{"formula": "HfSn2Te6", "case": "sheet", "xc": "PBEsol", "ΔH_f [eV atom⁻¹]": -0.27}
{"formula": "ordered PbMg3Se2Te1.5S0.5", "sg": "Fmm2", "xc": "r2SCAN", "ΔH_f [eV atom⁻¹]": -1.05}
{"formula": "Cu2SrGeS4", "sg": "I-42m", "xc": "PBEsol", "ΔH_f [eV atom⁻¹]": -0.80}
{"formula": "La4Ir3Zn", "sg": "Pmm2", "xc": "PBEsol", "ΔH_f [eV atom⁻¹]": -0.57}
{"formula": "Al3Ni4", "sg": "I4/mmm", "xc": "OFR2", "remark": "doubtful: it includes the strain energy of another functional's geometry", "ΔH_f [eV atom⁻¹]": -0.40}
{"formula": "Y2Ir4InGe3", "sg": "P-4m2", "xc": "PET-OMat-S (machine-learned potential)", "ΔH_f [eV atom⁻¹]": -0.66}
{"formula": "LaPtGa2", "sg": "Cmcm", "xc": "BEEF-vdW", "ΔH_f [eV atom⁻¹]": -0.89}
{"formula": "AuTlBr4", "sg": "C2/m", "xc": "RPA@r2SCAN", "ΔH_f [eV atom⁻¹]": -0.55}
{"formula": "Ba2PdHg3Ga4", "sg": "P-4m2", "xc": "PET-OMat-S (machine-learned potential)", "ΔH_f [eV atom⁻¹]": -0.41}
{"formula": "Ba2Ag6In", "sg": "P-3m1", "xc": "PBEsol", "ΔH_f [eV atom⁻¹]": -0.18}
{"formula": "BaZnInGa2", "sg": "Imm2", "xc": "LDA", "ΔH_f [eV atom⁻¹]": -0.43}
{"formula": "InSbS2", "sg": "R3m", "xc": "SCAN", "remark": "doubtful: it includes the strain energy of another functional's geometry", "ΔH_f [eV atom⁻¹]": -0.29}
{"formula": "YFeC2", "sg": "Cc", "xc": "PBEsol", "ΔH_f [eV atom⁻¹]": -0.36}
{"formula": "Zr4Ti4CuAg3", "sg": "I4mm", "xc": "rVV10", "ΔH_f [eV atom⁻¹]": -0.06}
{"formula": "HgO", "sg": "P63mc", "xc": "SCAN", "ΔH_f [eV atom⁻¹]": -0.20, "measured": "HgO (red, Pnma): formation enthalpy = -90.8 kJ/mol (298.15 K)"}
{"formula": "ZrSn2S6", "sg": "R-3", "xc": "PET-OMAD-S (machine-learned potential)", "remark": "doubtful: it includes the strain energy of another functional's geometry", "ΔH_f [eV atom⁻¹]": -0.76}
{"formula": "Sr2PbO4", "sg": "P21/c", "xc": "HSE06", "ΔH_f [eV atom⁻¹]": -2.00, "measured": "Sr2PbO4 (Pbam): formation enthalpy = -1565 kJ/mol (powder, 298.15 K, isoperibol solution calorimetry in 6M HCl)"}
{"formula": "YV2Al4", "sg": "I4/mmm", "xc": "LDA", "remark": "doubtful: it includes the strain energy of another functional's geometry", "ΔH_f [eV atom⁻¹]": -0.36}
{"formula": "LaAlS3", "sg": "Pm-3m", "xc": "r2SCAN", "ΔH_f [eV atom⁻¹]": -1.66}
{"formula": "WCoGe", "sg": "Pnma", "xc": "r2SCAN", "ΔH_f [eV atom⁻¹]": 0.07}
{"formula": "Y4Sc3", "sg": "I4/mmm", "xc": "PBEsol", "ΔH_f [eV atom⁻¹]": 0.06}
{"formula": "C10H6Cl2AgI4N2", "sg": "P-1", "xc": "r2SCAN+D3(BJ)", "ΔH_f [eV atom⁻¹]": -0.03}
{"formula": "ordered HgBeS1.5Te0.5", "sg": "P4mm", "xc": "r2SCAN-L", "remark": "doubtful: it includes the strain energy of another functional's geometry", "ΔH_f [eV atom⁻¹]": -0.22}
{"formula": "LiLaPd", "sg": "P-62m", "xc": "r2SCAN", "ΔH_f [eV atom⁻¹]": -0.57}
{"formula": "Bi2ScSbTe6", "sg": "Pm", "xc": "LDA", "ΔH_f [eV atom⁻¹]": -0.44}
{"formula": "Zn3Hg2S4Se", "sg": "I-4m2", "xc": "r2SCAN-L", "remark": "doubtful: it includes the strain energy of another functional's geometry", "ΔH_f [eV atom⁻¹]": -0.60}
{"formula": "AuAg2SnBi", "sg": "P3m1", "xc": "WC", "ΔH_f [eV atom⁻¹]": 0.13}
{"formula": "ordered SnSSe0.25Te0.75", "sg": "P3m1", "xc": "r2SCAN-L", "remark": "doubtful: it includes the strain energy of another functional's geometry", "ΔH_f [eV atom⁻¹]": -0.28}
{"formula": "Ta6MoCo5", "sg": "Immm", "xc": "mBEEF", "remark": "not the ground state; doubtful: it includes the strain energy of another functional's geometry", "ΔH_f [eV atom⁻¹]": -0.25}
{"formula": "CrFe4Rh", "sg": "F-43m", "xc": "SevenNet-0 (machine-learned potential)", "ΔH_f [eV atom⁻¹]": -0.04}
{"formula": "YPd", "sg": "Pnma", "xc": "r2SCAN", "ΔH_f [eV atom⁻¹]": -0.95, "measured": "YPd (phase not stated): formation enthalpy = -190 kJ/mol (298 K, high temperature calorimetry)"}
{"formula": "Ni3P2", "sg": "P-4m2", "xc": "vdW-DF-cx", "remark": "doubtful: it includes the strain energy of another functional's geometry", "ΔH_f [eV atom⁻¹]": -0.39}